{"compound": "CuPdP", "space_group": "P4/nmm", "method": "PBEsol", "remark": "without LO-TO splitting", "highest-frequency Γ mode without LO–TO splitting [cm⁻¹]": 350}
{"compound": "AlB2P2As", "space_group": "I-4m2", "system": "biaxial ε_∥ = -1.5%, (100) plane", "method": "r2SCAN+D4", "energy relative to the unstrained structure [meV atom⁻¹]": 6.986, "mean in-plane stress (negative in compression) [GPa]": -5.012}
{"compound": "TlAuI2", "space_group": "C2/m", "method": "PBEsol", "lowest optical phonon frequency at Γ (imaginary shown as negative) [cm⁻¹]": 27.56, "mean electronic dielectric constant ε_∞": 6.548, "n_∞ (orientational average)": 2.559}
{"compound": "Cu5S2SeTe2", "space_group": "R3m", "method": "r2SCAN", "electronic density of states near the Fermi level (within about 0.2 eV) [states/eV per atom]": 0.740}
{"compound": "ZnNi4AlP", "space_group": "P4/mmm", "method": "HSE06", "remark": "doubtful: it includes the strain energy of another functional's geometry", "E_form [eV per atom]": -0.45}
{"compound": "MgZnCd2Te2Se2", "space_group": "Cm", "method": "LAK", "CBM effective mass [m_0]": 0.15}
{"compound": "SiC", "space_group": "Imm2", "system": "+0.75% biaxial strain in the (010) plane", "method": "r2SCAN", "mean atomic volume [Å³ per atom]": 11.0, "observed": "unstrained SiC (R3m): volume 10.33 Å³/atom (diffraction)"}
{"compound": "NaLa2CsTe4", "space_group": "P2/m", "method": "HSE06", "⟨d_NN⟩ (Cs site, 6-fold coordination) [angstrom]": 3.674}
{"compound": "Pt8Co2ZnHg", "space_group": "I4/mmm", "method": "PBEsol", "electronic density of states near the Fermi level (within about 0.4 eV) [states/eV per atom]": 0.850, "spin polarization near the Fermi level [%]": -25.78, "arithmetic mean of the Voigt and Reuss shear moduli [GPa]": 79.90, "VRH Young's modulus [GPa]": 215.9, "c11 [GPa]": 324.2, "c12 [GPa]": 213.7}
{"compound": "Sc2InYN4", "space_group": "P4mm", "method": "PET-OMAD-S+D3(BJ) (machine-learned potential)", "bulk modulus B [GPa]": 192}
{"compound": "TaNbW10", "space_group": "P-1", "method": "HISS+SOC", "electronic density of states near the Fermi level (within about 0.4 eV) [states/eV per atom]": 0.221, "TaW5–NbW5 mixing energy (C2/m endmembers as reference) [meV atom⁻¹]": -0.012}
{"compound": "Cu2CaGeS4", "space_group": "I-42m", "method": "PBEsol+D3", "CBM effective mass [m_0]": 0.22}
{"compound": "NaPt2Te3", "space_group": "R-3m", "method": "PBEsol", "lowest optical phonon frequency at Γ (imaginary shown as negative) [cm⁻¹]": 31.60}
{"compound": "K3NaCl4", "space_group": "Cmmm", "method": "GW (G0W0 from HSE06)", "calculated min. direct gap [eV]": 8.438}
{"compound": "ZrTiIr", "space_group": "Imma", "method": "PBEsol", "electronic density of states near the Fermi level (within about 0.2 eV) [states/eV per atom]": 0.801, "arithmetic mean of the Voigt and Reuss shear moduli [GPa]": 79.91, "VRH Young's modulus [GPa]": 210.2, "direction-averaged ω_p [eV]": 3.602, "(ρλ)_avg over directions [10⁻¹⁶ Ω m²]": 12.94, "isotropic Poisson ratio (VRH)": 0.315}
{"compound": "PtIn", "space_group": "R-3m", "method": "LAK", "mean atomic volume [Å³ per atom]": 18.7}